{"compound": "ordered Hf0.8Ti0.2C", "space_group": "#71", "method": "DFT-r2SCAN", "volume [Å³ per atom]": 12.0}
{"compound": "Co4GeSi3", "space_group": "R3", "system": "+0.5% uniaxial strain along [0001]", "method": "MACE-MPA-0 (machine-learned potential)", "volume [Å³ per atom]": 11.2}
{"compound": "rock-salt HgS", "space_group": "#225", "method": "CHGNet 0.3.0 (machine-learned potential)", "volume [Å³ per atom]": 21.7, "experiment": "HgS (F-43m): volume = 25.05 Å³/atom (diffraction)"}
{"compound": "Pd2CoNi", "space_group": "P3m1", "method": "DFT-PBEsol", "volume [Å³ per atom]": 12.8}
{"compound": "ordered AgIn0.5Al0.5O2", "space_group": "#1", "method": "DFT-PBE", "volume [Å³ per atom]": 13.3}
{"compound": "B2 RuZr", "space_group": "#221", "system": "+2.4% equibiaxial strain in (001)", "method": "DFT-r2SCAN", "volume [Å³ per atom]": 17.9, "experiment": "unstrained RuZr (Pm-3m): volume = 17.16 Å³/atom (diffraction)"}
{"compound": "Ag3PS3", "space_group": "R3c", "method": "DFT-PBEsol", "volume [Å³ per atom]": 20.1}
{"compound": "BiBaLi", "space_group": "#189", "method": "SevenNet-0 (machine-learned potential)", "volume [Å³ per atom]": 35.4}
{"compound": "BSb", "space_group": "#187", "method": "DFT (LDA)", "volume [Å³ per atom]": 21.6}
{"compound": "RuTi", "space_group": "#221", "system": "external pressure of 3 GPa", "method": "LAK", "volume [Å³ per atom]": 14.8, "experiment": "RuTi (Pm-3m) at ambient pressure: volume = 14.47 Å³/atom (diffraction)"}
{"compound": "ordered W0.5Mo0.5N", "space_group": "#156", "system": "+1% equibiaxial strain in (0001)", "method": "DFT (LDA)", "volume [Å³ per atom]": 9.9}
{"compound": "CuAl", "space_group": "#166", "system": "+2.4% strain applied along the [0001] axis", "method": "rVV10", "volume [Å³ per atom]": 14.0, "experiment": "unstrained CuAl (C2/m): volume = 14.03 Å³/atom (diffraction)"}
{"compound": "rhombohedral GeSe", "space_group": "R3m", "system": "-1% biaxial strain in the (0001) plane", "method": "DFT-PBE", "volume [Å³ per atom]": 23.5, "experiment": "unstrained GeSe (Pnma): volume = 22.57 Å³/atom (diffraction)"}
{"compound": "AlGaInN3", "space_group": "#8", "system": "+2.4% equibiaxial strain in (010)", "method": "PET-OMat-S (machine-learned potential)", "volume [Å³ per atom]": 13.2}
{"compound": "InSc3O4Se2", "space_group": "#38", "method": "MACE-MPA-0 (machine-learned potential)", "volume [Å³ per atom]": 15.3}
{"compound": "Pd2CaP2", "space_group": "#139", "system": "+3% equibiaxial strain in (001)", "method": "DFT-PBEsol", "volume [Å³ per atom]": 16.8}
{"compound": "ZnGeO2", "space_group": "#99", "method": "rev-vdW-DF2", "volume [Å³ per atom]": 15.0}
{"compound": "TaVGe4", "space_group": "#26", "system": "+2% strain applied along the [001] axis", "method": "SevenNet-0 (machine-learned potential)", "volume [Å³ per atom]": 16.4}
{"compound": "CuW", "space_group": "#129", "method": "DFT-PBEsol", "volume [Å³ per atom]": 13.9}
{"compound": "Al3WN4", "space_group": "#187", "method": "DFT-PBEsol", "volume [Å³ per atom]": 9.0}
{"compound": "Ag2Au3", "space_group": "#123", "method": "PET-OMat-S (machine-learned potential)", "volume [Å³ per atom]": 18.0}
{"compound": "Sn2Cu3Pd3", "space_group": "#25", "method": "MACE-MPA-0 (machine-learned potential)", "volume [Å³ per atom]": 15.6}
{"compound": "chalcopyrite ZnGeAs2", "system": "+0.5% strain applied along the [001] axis", "method": "DFT-PBE", "volume [Å³ per atom]": 23.6, "experiment": "unstrained ZnGeAs2 (I-42d): volume = 22.40 Å³/atom (diffraction)"}
{"compound": "Re7Cr3", "space_group": "#156", "method": "MACE-MPA-0 (machine-learned potential)", "volume [Å³ per atom]": 14.3}